Computed values

1. ZrTiNb4Cd2 [No. 47], 2 + 2 superlattice: HSE06 hybrid DFT theoretical energy gap 0.0 eV
2. RbTlK2Cd2O4 [No. 99], 2 + 2 superlattice: HSE06 hybrid DFT theoretical energy gap 1.2 eV
3. K2Au4AsP [No. 82], 1 + 1 superlattice: HSE06 hybrid DFT (remark: doubtful) theoretical energy gap 1.4 eV
4. MgNbCo2 [No. 225]: HSE06 hybrid DFT theoretical energy gap 0.0 eV
5. Sr2LiCuP2 [No. 25], 2 + 2 superlattice: HSE06 hybrid DFT theoretical energy gap 0.6 eV
6. PNBrCl [No. 8], 1 + 1 superlattice: PBEsol+D3(BJ) theoretical energy gap 3.9 eV
7. rutile-type zirconium oxide [No. 136]: r2SCAN0 theoretical energy gap 6.4 eV [measured: ZrO2 (phase not stated): band gap = 5.7 eV (approximate)]
8. rock-salt lead(II) selenide [No. 225]: evGW@r2SCAN theoretical energy gap 0.8 eV [measured: band gap = 0.26 eV (295 K, optical absorption edge)]
9. chalcopyrite ZnSnAs2 [I-42d]: GW (G₀W₀@HSE06) theoretical energy gap 0.8 eV [measured: band gap = 0.59 eV (single crystal)]
10. HfZrNi2Cu2Al2 [P-3m1], 2 + 2 superlattice: MGGAC theoretical energy gap 0.0 eV
11. KYbSe2 [P63/mmc]: HSE06 hybrid DFT (remark: 4f levels left out) theoretical energy gap 2.9 eV
12. WMoAsPBr2 [No. 156], 1 + 1 superlattice: HSE06+D3(BJ) theoretical energy gap 0.8 eV